First-principles data

ZnO (zinc monoxide) in P42/mnm, tetragonal by vdW-DF => volume 13 Å³ per atom [experiment: ZnO (P63mc): volume 11.90 Å³/atom (298 K, diffraction)]
YHF2 in P4/mmm, tetragonal by MS2 => calculated band gap 4.7 eV
rock-salt gallium mononitride in Fm-3m, cubic by PBE => mean electronic relative permittivity 8.643, long-wavelength refractive index (mean over directions) 2.940, birefringence (extraordinary less ordinary index) 0.000 [experiment: GaN (P63mc): electronic permittivity 5.3; GaN (hexagonal, P63mc): refractive index 2.4]
Sn5MgO6 in P4mm, tetragonal by r²SCAN+D3(BJ) => density 5.713 g/cm³, mean distance to the nearest neighbour 2.154 Å, lattice constant a 3.820 Å, lattice constant c 14.22 Å, mean distance from the Mg site to its 4 nearest neighbours 1.962 Å
Mg2ZnO3 in P-3m1, trigonal, +2% isotropic strain within the (0001) plane by LDA => strain normal to the (0001) plane -1.125 %
cubic potassium trifluoromanganate by HSEsol => largest spin moment on one atom 4.595 μB [experiment: ordered moment 5 μB (perovskite, for Mn)]
SnGeO4 in P-421m, tetragonal by PBE0@PBE => calculated smallest direct gap 3.611 eV
Ga4PAs3 in Pc, monoclinic by LDA => mean electron mass 0.04 electron masses [experiment: GaP0.25As0.75 (alloy, F-43m): electron mass 0.15 m_e (5.7e+18 carriers per cm³, 300 K, n-type, reflectivity and Faraday rotation)]
anatase titanium(IV) oxide, +1% equibiaxial strain in (110), other strain components zero by RPBE => calculated smallest direct gap 2.312 eV [experiment: unstrained TiO2 (anatase, I41/amd): smallest direct gap 3.98 eV (experiment quoted from earlier work)]
SiGe in Pmma, orthorhombic, -1% isotropic strain within the (010) plane by PBEsol (remark: without LO-TO splitting) => top optical phonon 492 cm⁻¹ [experiment: Si0.5Ge0.5 (diamond-type random alloy, Fd-3m): highest zone-centre phonon 490 cm⁻¹ (film, 300 K, Raman scattering)]
KAgBr3 in R3c, rhombohedral by PET-OMat-S (machine-learned potential) => volume 31 Å³ per atom
AlSb (aluminium antimonide) in F-43m, cubic by PBE+D3(BJ) => calculated smallest direct gap 1.541 eV [experiment: smallest direct gap 2.2 eV (Gamma-point gap)]
AuInSn2 in P-6m2, hexagonal by r²SCAN+rVV10 (remark: doubtful) => density of states within about 0.2 eV of the Fermi level 0.399 states/eV per atom
InAlPSb in Pmm2, orthorhombic, -3% [001] uniaxial strain by PET-OMAD-S+D3(BJ) (machine-learned potential) => volume 26 Å³ per atom
MgCdGa4O8 in F-43m, cubic by rSCAN (remark: doubtful) => hole mass (harmonic mean over directions) 1.079 m_e
ZrPtS4 in C2/m, monoclinic, +1.6% [001] uniaxial strain by rVV10 => hole mass (harmonic mean over directions) 0.802 m_e, energy relative to the unstrained cell 1.206 meV/atom, uniaxial stress, positive in tension 1.187 GPa
Mn3Ti2Si3 in Ima2, orthorhombic by PBE => net moment 0.2 μB per atom
SnGeSi2O8 in Cmmm, orthorhombic, -1.6% isotropic strain within the (001) plane by optB88-vdW => mean electron mass 0.29 electron masses
Ba3HfTi2O9 in Cmmm, orthorhombic, +2% [100] uniaxial strain, lateral dimensions fixed by PBE => mean distance to the nearest neighbour 2.189 Å, shortest distance from Hf to its first shell of neighbours 2.054 Å, longest distance from Hf to its first shell of neighbours 2.126 Å
TiWIn6 in C2/m, monoclinic by PBE => density 9.091 g/cm³, mean distance to the nearest neighbour 2.973 Å, lattice constant a 10.34 Å, lattice constant b 4.244 Å, lattice constant c 8.375 Å, β of the conventional cell 113.8 °
TiMo2CrB4 in Amm2, orthorhombic, +2% isotropic strain within the (100) plane by PET-OMat-S (machine-learned potential) => volume 10 Å³ per atom
Ca2ZrHfO6 in P4mm, tetragonal by MACE-MPA-0 (machine-learned potential) => lowest optical phonon at the zone centre (negative if imaginary) 53.12 cm⁻¹
Cd3SeTe2 in Imm2, orthorhombic, at 2 gigapascals by PET-MAD-S 1.6 (machine-learned potential) => volume 32 Å³ per atom
GaAlSb2 in P3m1, trigonal, -1% isotropic strain within the (10-10) plane by PBEsol => energy relative to the unstrained cell 1.959 meV/atom, mean in-plane stress, positive in tension -1.099 GPa
MgGeO2 in P3m1, trigonal by PBE (remark: doubtful) => hole mass (harmonic mean over directions) 3.784 m_e
Ag2NiSn in Pm, monoclinic, +1.5% isotropic strain within the (001) plane by PBEsol => longest distance from Sn to its first shell of neighbours 3.052 Å, strain normal to the (001) plane -1.734 %
Sb4S3Te3 in C2/m, monoclinic, +1% isotropic strain within the (001) plane by PBE+D3(BJ) => lattice constant a 20.34 Å, lattice constant b 4.113 Å, lattice constant c 6.858 Å, density 5.613 g/cm³, mean distance to the nearest neighbour 2.770 Å, shortest distance from Sb to its first shell of neighbours 2.590 Å
Cu2InAl3 in Fmm2, orthorhombic, under +2.25% shear between [001] and [010] by r2SCAN => density of states within about 0.2 eV of the Fermi level 0.324 states/eV per atom
FeCoB2 in Amm2, orthorhombic by PET-OMat-S (machine-learned potential) => energy of formation -0.4 eV per atom
zinc-blende germanium carbide in F-43m, cubic by r²SCAN+rVV10 => calculated band gap 1.9 eV
RuWO5 in Amm2, orthorhombic by vdW-DF-cx => density of states within about 0.2 eV of the Fermi level 0.262 states/eV per atom
LiC in Immm, orthorhombic, +3% isotropic strain within the (001) plane by PBE+D3(BJ) => lowest optical phonon at the zone centre (negative if imaginary) 304.0 cm⁻¹